Calculated properties

Task: estimate the SevenNet-l3i5 (machine-learned potential) result for Fe3Ni2 (P4/mmm, No. 123).
Answer: cell volume per atom 11.4 A^3/atom

Task: estimate the PBEsol result for ordered Zr0.5Ti0.5Si (Pmmn, No. 59) (at 4 GPa).
Answer: lattice parameter a 3.650 Å, lattice parameter b 7.391 Å, cell length c 4.664 Å, D_calc 5.154 g/cc, mean nearest-neighbor separation 2.588 Å and shortest Zr–neighbor distance in the first coordination shell 2.718 Å

Task: estimate the r²SCAN result for L12 CuNi3 (at 4 GPa) (remark: doubtful).
Answer: electronic DOS in a window of about ±0.2 eV centered on the Fermi energy 0.875 states/eV per atom and spin polarization around the Fermi energy -64.08 %

Task: estimate the PBE result for HoFe2SiC (Cmcm).
Answer: ΔHf -0.54 eV atom⁻¹

Task: estimate the LDA+SOC result for Ga3N2Sb (P3m1) (+1.5% biaxial strain in the (0001) plane) (remark: doubtful: the k-mesh, or the interpolation on it, may be too coarse).
Answer: electronic DOS in a window of about ±0.2 eV centered on the Fermi energy 0.188 states/eV per atom

Q: What does LAK give for Zn2SnO4 (Pbam, No. 55) (-0.5% biaxial strain in the (001) plane) (remark: doubtful)?
A: The directionally averaged hole effective mass (harmonic mean) is 2.377 mₑ.

Q: What does rSCAN give for ordered PbZr0.5Ti0.5O3 (P4/mmm, No. 123) (remark: doubtful)?
A: The electron effective mass m* is 0.85 mₑ.

Task: estimate the PBEsol result for CsAuBr2Cl (Cm, No. 8) (at 2 GPa).
Answer: cell volume per atom 29.2 A^3/atom

Q: What does PET-OMat-S (machine-learned potential) give for In4GaAlSb6 (Pm, No. 6)?
A: The lowest optical phonon frequency at Γ (imaginary shown as negative) is 22.92 cm^-1.

Task: estimate the PW91 result for a 2D form of ordered TaSe1.5S0.5 (remark: doubtful).
Answer: work function Φ 5.61 eV

Q: What does r²SCAN give for NaInW2O8 (P2, No. 3) (remark: doubtful)?
A: The electron effective mass m* is 3.17 mₑ.

Task: estimate the PET-MAD-S 1.6 (machine-learned potential) result for CaPb3Se2S2 (P4/mmm, No. 123).
Answer: shear modulus (VRH average) 28.60 GPa, Young's modulus (Voigt–Reuss–Hill average) 73.06 GPa, stiffness matrix element C11 126.2 GPa, stiffness matrix element C12 19.12 GPa, stiffness matrix element C13 18.94 GPa and stiffness matrix element C33 125.3 GPa

Task: estimate the PBE result for tetragonal LaOCl (P4/nmm) (-3% biaxial strain in the (001) plane).
Answer: strain component in the direction normal to (001) 4.571 %

Q: What does PBEsol give for MgSnS3 (P1, No. 1) (remark: doubtful: it relaxed to a cell whose proportions differ from the given one's by over 8%)?
A: The directionally averaged hole effective mass (harmonic mean) is 0.892 mₑ.

Q: What does PBEsol give for ordered CdS0.2Te0.8 (R3m, No. 160)?
A: The ΔHf is -0.40 eV atom⁻¹.

Task: estimate the r²SCAN result for Lu2O3 (P-3m1, No. 164).
Answer: theoretical minimum direct band gap 4.497 eV
As measured, Lu2O3 (Ia-3) has a band gap of 5.5 eV (optical edge).

Q: What does WC give for Nb2MoRu9 (P4/mmm, No. 123) (at 4 GPa)?
A: The electronic DOS in a window of about ±0.4 eV centered on the Fermi energy is 1.021 states/eV per atom.

Task: estimate the vdW-DF-cx result for elpasolite Cs2LiLaCl6 (+0.75% shear strain between [001] and [110]).
Answer: theoretical minimum direct band gap 4.695 eV

Q: What does MACE-MPA-0 (machine-learned potential) give for HfSnSi2O8 (I-4m2, No. 119) (remark: without LO-TO splitting)?
A: The highest Γ-point phonon frequency is 963 cm^-1.

Task: estimate the PBE result for BaSrNb2O6 (Fm-3m).
Answer: electronic DOS in a window of about ±0.2 eV centered on the Fermi energy 0.265 states/eV per atom

Q: What does PBE give for K2CO3 (P6_3/mmc, No. 194) (+3% uniaxial strain along [0001], other dimensions held) (remark: without LO-TO splitting)?
A: The highest Γ-point phonon frequency is 1364 cm^-1.

Q: What does mBJ give for InScO3 (R3m, No. 160)?
A: The electron effective mass m* is 0.42 mₑ.

Q: What does LDA give for trigonal Te?
A: The cell volume per atom is 32.1 A^3/atom.
In the lab, it shows a volume of 33.94 Å³/atom (diffraction).

Task: estimate the PBE result for KCuMoN2 (P-4m2, No. 115).
Answer: ΔHf 0.09 eV atom⁻¹